When LiNa3S4 (P-6m2, no. 187) is calculated with SevenNet-l3i5 (machine-learned potential), the formation energy is -0.85 eV per atom.

When Zn substituting for Ga in hexagonal GaTe (P63/mmc) (1 in 16) is calculated with PBE+D3(BJ), the density of states within about 0.4 eV of the Fermi level is 0.097 states/eV per atom.

When the (10-10) surface of wurtzite AlN (P63mc) (8.1 Å film) is calculated with GGA-PBE, the ionization energy is 5.61 eV. In the lab, AlN (P63mc) shows an ionisation energy of 9.5 eV (air-exposed epitaxial film, unchanged after sputter and anneal, synchrotron ARUPS).

We ran PET-OMat-S (machine-learned potential) on Sr4Sn2BiSbP4 (I4mm) and found that its bulk modulus is 41 GPa.

When a (001) slab of GePd2Si (P21, no. 4) (10.7 Å thick film) is calculated with r²SCAN, the work function is 4.56 eV.

We ran GGA-PBEsol on an As-on-N substitution in molybdenum mononitride (P63/mmc, no. 194) (site fraction 1/16) and found that its density of states within about 0.4 eV of the Fermi level is 0.448 states/eV per atom.

We ran GGA-PBE on hcp cadmium and found that its density of states within about 0.2 eV of the Fermi level is 0.338 states/eV per atom.

We ran vdW-DF on the (010) surface of ScNbSi2 (Pmn21) (13.9 Å film) and found that its electron affinity is 1.79 eV.

When a neutral H interstitial in CrO5Pb2 (C2/m, no. 12) (supercell of 32 atoms) is calculated with GGA-PBEsol (remark: doubtful: it relaxed to a cell whose proportions differ from the given one's by over 8%), the net spin moment of the cell is 1 μB and the largest spin moment on one atom is 0.579 μB.

We ran BLYP on the (0001) surface of TaGe2 (P6222) (6.7 Å film) and found that its density of states within about 0.2 eV of the Fermi level is 0.950 states/eV per atom.

When a neutral Te vacancy defect (site 1 of 4) in MoTe4W (P-1, no. 2) (supercell of 24 atoms) is calculated with rVV10, the calculated widest gap near the Fermi level is 0.352 eV and the calculated gap between filled and empty levels is 0.352 eV.

We ran HSE on a (11-20) slab of hexagonal cadmium sulfide (8.4 Å thick film) and found that its calculated smallest direct gap is 2.822 eV. As measured, bulk CdS (hexagonal, P63mc) has a band gap of 2.42 eV.

We ran DFT-LDA on C8Si5Zr3 (P-4, no. 81) and found that its lattice constant a is 4.646 Å and its lattice constant c is 8.943 Å.

We ran GGA-PBEsol on YAl3O6 (R3) and found that its calculated widest gap near the Fermi level is 4.980 eV and its calculated gap between filled and empty levels is 4.980 eV.

When a 2D sheet of SSeW is calculated with LAK (remark: doubtful), the electron affinity is 3.15 eV.

We ran PW91 on a (010) slab of PPd3 (Pnma, no. 62) (7.4 Å thick film) (remark: doubtful: it includes the strain energy of another functional's geometry) and found that its surface energy is 1.12 J/m².

We ran GGA-PBEsol on an Al-on-Ge substitution (site 6 of 6) in Ge6S3Se2Te (P3m1, no. 156) (x_Al = 5.56%) and found that its lattice constant a is 3.898 Å, its lattice constant c is 19.20 Å, its mean distance from the doped site to its 6 nearest neighbours is 2.649 Å and its change in volume per atom is -0.230 %.

When a (11-20) slab of magnesium silicon nitride (P3m1, no. 156) (6.2 Å thick film) is calculated with GGA-PBE, the mean distance to the nearest neighbour is 1.769 Å, the distance between the film's outermost nuclei is 5.204 Å and the shortest distance between two atoms is 1.636 Å.

When Pb2SSe (Cm, no. 8) is calculated with r²SCAN, the lattice constant a is 16.97 Å, the lattice constant b is 4.193 Å, the lattice constant c is 10.58 Å, the density is 7.472 g/cm³, the mean distance to the nearest neighbour is 2.867 Å and the β of the conventional cell is 111.5 °.

When a (010) slab of C3Ge2Si6Sn (Cm, no. 8) (16.2 Å thick film) is calculated with GGA-PBE, the density of states within about 0.2 eV of the Fermi level is 0.201 states/eV per atom.

When Ca3Si8Sr (C222, no. 21) is calculated with PET-OMAD-S (machine-learned potential), the shear modulus (Hill average) is 38.83 GPa, the Young's modulus (Hill average) is 95.92 GPa, the highest zone-centre vibration of the computed cell is 471.5 cm⁻¹, the energy of mixing from SrSi2 and CaSi2 in the I41/amd structure is 3.731 meV/atom, the Poisson's ratio (Hill average) is 0.235 and the longitudinal speed of sound in a polycrystal is 6.196 km/s.

We ran DFT-LDA on CGeSi (C2/m, no. 12) and found that its calculated band gap is 0.00 eV.

We ran PET-OMat-S (machine-learned potential) on indium oxide (Pbcn, no. 60) and found that its volume is 12.9 Å³ per atom. In experiments on In2O3 (R-3c), the volume is 12.61 Å³/atom (diffraction).

When a (111) slab of pyrite-type palladium diselenide (3.6 Å thick film) is calculated with GGA-PBE, the surface energy is 0.58 J/m².